Simulation summary

| formula | symmetry | case | measured | method | remark | result |
|---|---|---|---|---|---|---|
| CoRhCl6 | R-3, rhombohedral | at a pressure of 12 GPa | - | DFT (r2SCAN) | doubtful | largest spin moment on one atom 0.000 μB; density of states within about 0.2 eV of the Fermi level 0.476 states/eV per atom; spin polarisation near the Fermi level 73.65 % |
| Cd3MnS3Se | Amm2 | - | - | DFT (LDA) | - | largest spin moment on one atom 4.109 μB; magnetocrystalline anisotropy (positive for an easy axis) -0.002 meV/atom; magnetocrystalline anisotropy per volume (positive for an easy axis) -0.013 MJ/m³; orbital moment of the most magnetic element 0.006 μB |
| SrMnSb2 | P4/nmm, tetragonal | - | SrMnSb2 (orthorhombic Pnma): ordered moment = 3.8 μB (for Mn, neutron diffraction) | B3PW91 | - | largest spin moment on one atom 4.255 μB |
| BaCoSeSO8 | Cm, monoclinic | two-up, one-down spin sequence | - | PBE0 | - | largest spin moment on one atom 2.741 μB |
| V3Se2Te4 | P-6m2 | - | - | hybrid DFT (HSE06) | - | largest spin moment on one atom 1.473 μB |
| K2MoBr5I | I4mm | - | - | hybrid DFT (HSE06) | - | largest spin moment on one atom 1.758 μB |
| Gd3SbO7 | Cmcm, orthorhombic | - | - | DFT (PBEsol) | - | largest spin moment on one atom 6.778 μB |
| NaBaVF6 | P312, trigonal | (0001) biaxial strain, ε = -1% | - | TASK | - | largest spin moment on one atom 1.970 μB |